Simulation summary

r²SCAN+rVV10 predicts that B2SO6 (P21/c, #14) has a volume of 12 Å³/atom.
r2SCAN predicts that CaMgSi (P-62m, #189) has a volume of 23 Å³/atom. Measurements on CaMgSi (Pnma) find a volume of 22.68 Å³/atom (100 K, diffraction).